DFT (PBEsol) predicts that BaPtTeO6 in P312 has a wavenumber of the lowest-lying optical phonon at the Brillouin zone centre (negative if imaginary) of 89.51 1/cm. r2SCAN meta-GGA gives Ba2P2O7 (barium diphosphate) in #12 a mean atomic volume of 16.6 Å³/atom. In the lab, Ba2P2O7 (Pnma) shows a volume of 16.33 Å³/atom (298 K, diffraction). r2SCAN+D3(BJ) predicts that MgAg2MoSe4 in #82 (remark: not the ground state; doubtful) has a hole effective mass (harmonic mean over directions) of 1.253 m0. r2SCAN-L gives LiSn2Cl5 in #1 (remark: doubtful) a hole effective mass (harmonic mean over directions) of 1.165 m0. HSE06+D3 predicts that γ-nitrogen (N) (external pressure of 2 GPa) (remark: doubtful: two programs disagree under rVV10) has a lattice parameter along the a axis of 3.669 Å, a shortest N–neighbor distance in the first coordination shell of 1.101 Å, a longest N bond length in the first coordination shell of 1.101 Å and a volumetric strain of -21.12 %. PET-MAD-S 1.6 (machine-learned potential) gives SnAsTe3 in #11 a formation energy of -0.09 eV per atom. HSE12 gives Co2Ni2CuRu2 in Pm a calculated VBM–CBM gap of 0.00 eV. DFT (PBEsol) gives NaAg2YCl6 in #146 a CBM effective mass of 0.41 m0.